First-principles data

DFT (PBEsol) predicts that HfZr₆In (#65) (ordered variant in P4/mmm) (remark: doubtful: it relaxed to a cell whose proportions differ from the given one's by over 8%) has an average DOS within approximately ±0.4 eV of the Fermi level of 1.197 states/eV per atom.

PET-OMat-S (machine-learned potential) predicts that Cs₂AgBiBr₆ double perovskite ((001)-plane biaxial strain: +2.4%, cell clamped out of plane) has a strain energy of 5.309 meV/atom and an average in-plane stress (tensile positive) of 0.847 GPa.

In the lab, La2O3 (P-3m1) shows a band gap of 5.4 eV (single crystal, optical absorption edge). QSGW predicts that A-type La₂O₃ has a theoretical E_gap of 6.39 eV.

Measurements on unstrained ZrSi (Cmcm) find a volume of 17.49 Å³/atom (diffraction). HISS predicts that beta-ZrSi (Cmcm) (-2% uniaxial strain along [001]) has a volume of 17.2 Å^3/atom.

DFT (PBEsol) predicts that InGa₄P₂Bi₃ (#44) has an enthalpy of formation of -0.03 eV per atom.

HSE06 hybrid DFT predicts that CaCuO₂ (#65) (-3% isotropic strain within the (010) plane) has an average DOS within approximately ±0.2 eV of the Fermi level of 0.164 states/eV per atom, a strain energy of 20.46 meV/atom and an average in-plane stress (tensile positive) of -9.702 GPa.

HSE06 hybrid DFT gives MgAu₄P₂ (#136) an average DOS within approximately ±0.4 eV of the Fermi level of 0.127 states/eV per atom.

PBEsol+D3(BJ) gives C₈H₆S₂ (#14) (uniaxially strained by +1.5% along [001]) a CBM effective mass of 2.94 mₑ.

In experiments on unstrained Na2Ba2UO2S4 (P-1), the volume is 22.92 Å³/atom (100 K, diffraction). DFT (PBEsol) predicts that Na2Ba2UO2S4 (P-1) (+3% biaxial strain in the (001) plane) has a volume of 23.5 Å^3/atom.

HLE17 gives 1T-HfSe₂ (#164) (uniaxially strained by +4.5% along [1-100]) a CBM effective mass of 0.56 mₑ.

MACE-MPA-0 (machine-learned potential) predicts that La₈O₈Te₃S (#123) has a G_Hill of 27.81 GPa, an E_VRH of 73.47 GPa, a C11 of 146.4 GPa, a C12 of 51.97 GPa, a C13 of 37.59 GPa and a C33 of 90.42 GPa.

WC gives SrLaInO4 (I4mm) a frequency of the lowest Γ-point optical mode (negative values denote imaginary frequencies) of -106.8 1/cm.

r2SCAN meta-GGA predicts that Ti₅Cr₃C₂N₂ (#5) (fixed Ti₅Mo₃C₂N₂ cell) (remark: doubtful) has a magnetic moment of 0.35 Bohr magnetons per atom.

PBEsol+DMFT predicts that TiPtSe₃Te (#8) (1.5 GPa) has a maximum PM-phase persistent d-shell moment of 0.046 μ_B, a highest instantaneous on-site magnetic moment of the d electrons of 1.521 μ_B and a quasi-particle mass in units of the bare band mass of 1.034.

Stillinger-Weber (force field) predicts that HgZnSeTe (Pmn21) has a G_Hill of 21.31 GPa, an E_VRH of 56.90 GPa, a Poisson's ratio (Voigt–Reuss–Hill average) of 0.335, a longitudinal sound velocity vl (polycrystalline) of 3.488 km/s, a shear sound speed (polycrystalline) of 1.738 km/s and a Debye temperature from elastic wave velocities of 191.6 K.

HSE06 hybrid DFT predicts that HfTiO4 (Pm) has a volume of 10.2 Å^3/atom.

BEEF-vdW gives Pd₂Al (#12) an average DOS within approximately ±0.2 eV of the Fermi level of 0.305 states/eV per atom.

r2SCAN+D3(BJ) gives C₁₂H₁₈Cd₂Cl₄N₆Se₂ (#2) a G_Hill of 4.90 GPa, an E_VRH of 13.09 GPa and a Poisson's ratio (Voigt–Reuss–Hill average) of 0.335.

DFT (PBEsol) predicts that CdZn5 (Cmmm) has a volume of 15.3 Å^3/atom.

DFT (PBEsol) predicts that Cu₅Zn₄Tl (#123) (remark: without LO-TO splitting) has a highest optical phonon frequency at Γ of 204 1/cm.

r2SCAN+rVV10 gives Ba₄Ru₂SO₇ (#12) a theoretical E_gap of 0.00 eV.

HSEsol predicts that La₂Sc₃LuO₉ (#156) has a theoretical E_gap of 4.89 eV.

vdW-DF-cx predicts that HfTi2S6 (C2/m) (on the lattice of HfZr2S6) has a hole conductivity effective mass (directional harmonic mean) of 0.771 mₑ.

DFT (PBEsol) predicts that TaNbNi2Si2 (Pmn21) has a volume of 13.2 Å^3/atom.